| Crystal | Space group | Case | Method | Remark | Result | experiment |
|---|---|---|---|---|---|---|
| Pb4Se4SnTe | Cm | - | HSE06 | - | computed widest gap near the Fermi level 0.690 eV; computed gap between filled and empty levels 0.690 eV | Pb4Se4SnTe (alloy, Fm-3m): band gap 0.14 eV (300 K, handbook value) |
| ordered Ga0.75Al0.25Se0.5S0.5 | P3m1 | Ga_Al[0], 32-atom cell | evGW@r²SCAN | - | computed widest gap near the Fermi level 2.415 eV; computed gap between filled and empty levels 2.415 eV | - |
| AgAtIn2Po3 | P1 | - | HSE06 | - | computed widest gap near the Fermi level 0.480 eV; computed gap between filled and empty levels 0.480 eV | - |
| AgCuK2Te2 | P-6m2 | Ra_K, 1 in 8 | HSE06 | - | computed widest gap near the Fermi level 1.156 eV; computed gap between filled and empty levels 0.000 eV | - |
| Cu2Se4SiZn | Pmn21 | As_Zn, 1 in 4 | HSE06 | - | computed widest gap near the Fermi level 1.056 eV; computed gap between filled and empty levels 1.056 eV; net spin moment of the cell 1 μB; largest spin moment on one atom 0.395 μB | undoped Cu2Se4SiZn (wurtz-stannite, Pmn21): band gap 2.2 eV (indirect, E parallel to c, extrapolated to 0 K) |
| In2GaP2As | Cm | neutral P-on-As antisite, 36-atom cell | r²SCAN+D3(BJ)-ATM | - | computed widest gap near the Fermi level 0.946 eV; computed gap between filled and empty levels 0.946 eV | - |
| BaBiHMg | P3m1 | - | r²SCAN+rVV10 | - | computed widest gap near the Fermi level 1.827 eV; computed gap between filled and empty levels 1.827 eV | - |
| ordered Sc0.625In0.375N | Fmm2 | - | HSE06 | - | computed widest gap near the Fermi level 2.530 eV; computed gap between filled and empty levels 2.530 eV | - |
| ordered ZnSiP0.5As1.5 | C2 | In_Si, 1 in 12 | PBEsol | - | computed widest gap near the Fermi level 1.038 eV; computed gap between filled and empty levels 0.000 eV | - |
| KNaHg2Br6 | R-3 | neutral Hg vacancy, 40-atom cell | LDA | - | computed widest gap near the Fermi level 1.984 eV; computed gap between filled and empty levels 0.000 eV | - |
| Ag4O4STe | P213 | Sn_Ag (3-fold site), 1 in 16 | TASK | - | computed widest gap near the Fermi level 1.598 eV; computed gap between filled and empty levels 0.000 eV | - |
| F6K2Pd | P-3m1 | - | GW (G₀W₀@r²SCAN) | - | computed widest gap near the Fermi level 6.109 eV; computed gap between filled and empty levels 6.109 eV | - |
| Sr2GeO4 | P21/c | In substituting for Ge, 1 in 4 | HSE06 | - | computed widest gap near the Fermi level 2.610 eV; computed gap between filled and empty levels 2.610 eV; net spin moment of the cell 1 μB; largest spin moment on one atom 0.586 μB | - |
| Mg2C | Fm-3m | Rh substituting for Mg, 6.25% Rh | HSE06 | - | computed widest gap near the Fermi level 0.503 eV; computed gap between filled and empty levels 0.000 eV | - |
| In2MgSe4 | I-4 | - | HSE06 | - | computed widest gap near the Fermi level 2.316 eV; computed gap between filled and empty levels 2.316 eV | - |
| Sc3GaAl4N8 | Cm | neutral Cu interstitial, 32-atom cell | HSE06 | - | computed widest gap near the Fermi level 2.924 eV; computed gap between filled and empty levels 0.000 eV | - |
| Cd8S6SeTe | R3m | - | HSE06 | - | computed widest gap near the Fermi level 0.543 eV; computed gap between filled and empty levels 0.543 eV | - |
| C2Ca-III | - | B_C (5-fold site), 1 in 16 | PBE0-1/3 | - | computed widest gap near the Fermi level 3.031 eV; computed gap between filled and empty levels 3.031 eV; net spin moment of the cell 1 μB; largest spin moment on one atom 0.187 μB | - |
| M-O4TaY | C2/c | Al_Ta, 1 in 4 | r²SCAN+rVV10 | - | computed widest gap near the Fermi level 3.761 eV; computed gap between filled and empty levels 0.706 eV | undoped O4TaY (C2/c): band gap 5.0 eV (transmittance) |
| STe2Zn3 | C222 | - | r²SCAN | - | computed widest gap near the Fermi level 0.797 eV; computed gap between filled and empty levels 0.797 eV | - |
| CaLu2O4 | Fd-3m | neutral O vacancy, 28-atom cell | B3PW91 | - | computed widest gap near the Fermi level 3.034 eV; computed gap between filled and empty levels 2.687 eV | - |
| alpha-C3Mg2 | - | Sn_Mg, 1 in 12 | HSE06 | - | computed widest gap near the Fermi level 2.185 eV; computed gap between filled and empty levels 2.185 eV | - |
| wurtzstannite Cu2GeS4Zn | - | C_Ge, 1 in 4 | GW (G₀W₀@HSE06) | - | computed widest gap near the Fermi level 1.929 eV; computed gap between filled and empty levels 1.929 eV | undoped Cu2GeS4Zn (orthorhombic, Pmn21): band gap 2.1 eV |
| Be2SSe4Zn3 | I-4m2 | P_S, 1 in 5 | r²SCAN+D3(BJ)-ATM | - | computed widest gap near the Fermi level 1.918 eV; computed gap between filled and empty levels 0.186 eV | - |
| Hf3PtS8 | - | neutral S vacancy (site 2 of 4) in a sheet, 36-atom cell | r²SCAN | - | computed widest gap near the Fermi level 1.059 eV; computed gap between filled and empty levels 1.059 eV | - |
| cubic BaO3Sn | Pm-3m | Ag_Sn, 1 in 7 | optB88-vdW | - | computed widest gap near the Fermi level 0.555 eV; computed gap between filled and empty levels 0.000 eV | undoped BaO3Sn (cubic perovskite, Pm-3m): band gap 2.95 eV (single crystal, optical transmission) |
| BaO6Sr5 | C2/m | - | DSH | - | computed widest gap near the Fermi level 5.831 eV; computed gap between filled and empty levels 5.831 eV | - |
| CrO5P | - | N_P in a sheet, 1 in 4 | HSE12s | - | computed widest gap near the Fermi level 3.696 eV; computed gap between filled and empty levels 3.696 eV; net spin moment of the cell 4 μB; largest spin moment on one atom 1.075 μB | - |
| MgPb3Se2Te2 | R3m | Sb_Se (next to 3 Mg and 3 Pb), 1 in 8 | r²SCAN+rVV10 | doubtful: the moment doesn't fit the electron count, so bands are partly filled on this k-mesh | computed widest gap near the Fermi level 0.586 eV; computed gap between filled and empty levels 0.000 eV | - |
| chalcopyrite AlCuS2 | - | Sn_Cu, 1 in 10 | HSE06 | - | computed widest gap near the Fermi level 1.610 eV; computed gap between filled and empty levels 0.304 eV; net spin moment of the cell 1 μB; largest spin moment on one atom 0.245 μB | undoped AlCuS2 (chalcopyrite, I-42d): band gap 3.49 eV (direct) |
| Ba3O7Sr4 | Immm | P_O (site 4 of 4), 1 in 14 | HSE12s | - | computed widest gap near the Fermi level 1.546 eV; computed gap between filled and empty levels 1.546 eV; net spin moment of the cell 1 μB; largest spin moment on one atom 0.647 μB | - |
| tetragonal PbTiO3 | P4mm | As substituting for O (1-fold site), 1 in 18 | r²SCAN+rVV10 | - | computed widest gap near the Fermi level 0.664 eV; computed gap between filled and empty levels 0.000 eV | - |